First-principles data

In the lab, TiPd3 (Pm-3m) shows a volume of 13.94 Å³/atom (diffraction). D024 TiPd$_3$ (space group No. 194) was studied in HSEsol, where its volume equals 14.3 Å³/atom.
MnPSe3 (space group R-3) was studied in vdW-DF-cx, where its volume equals 22.6 Å³/atom.
In experiments on MgSiP2 (I-42d), the volume is 20.65 Å³/atom (diffraction). Within HSE06, chalcopyrite magnesium silicon phosphide is found to have a volume of 20.7 Å³/atom.
Within optB88-vdW, Co$_2$TiSi (space group No. 225) is found to have a volume of 11.8 Å³/atom.
When CrSi2 (P6222) is measured, the volume is 12.02 Å³/atom (diffraction). Within r²SCAN, hexagonal chromium disilicide is found to have a volume of 11.6 Å³/atom.
Within RPBE, RbSn$_2$Br$_5$ (space group No. 140) is found to have a volume of 41.5 Å³/atom.
Measurements on AgAlTe2 (I-42d) find a volume of 29.31 Å³/atom (diffraction). chalcopyrite silver aluminum telluride was studied in r2SCAN0, where its volume equals 30.5 Å³/atom.
When Os2Si3 (Pbcn) is measured, the volume is 13.74 Å³/atom (diffraction). Within AM05, Os2Si3 (space group Pbcn) is found to have a volume of 13.8 Å³/atom.
CaZn2N2 (space group P-3m1) was studied in vdW-DF2, where its volume equals 13.4 Å³/atom.
As measured, PbTiO3 (P4mm) has a volume of 12.67 Å³/atom (158 K, diffraction). tetragonal PbTiO3 (space group P4mm) was studied in RPBE (remark: it relaxed far from the starting structure), where its volume equals 15.0 Å³/atom.
In the lab, Ni2Si (Pnma) shows a volume of 10.92 Å³/atom (diffraction). dinickel silicide (space group No. 62) was studied in rev-vdW-DF2, where its volume equals 10.9 Å³/atom.
Experiment gives WO2 (P21/c) a volume of 11.09 Å³/atom (diffraction). monoclinic tungsten dioxide (space group No. 14) was studied in optB86b-vdW, where its volume equals 11.2 Å³/atom.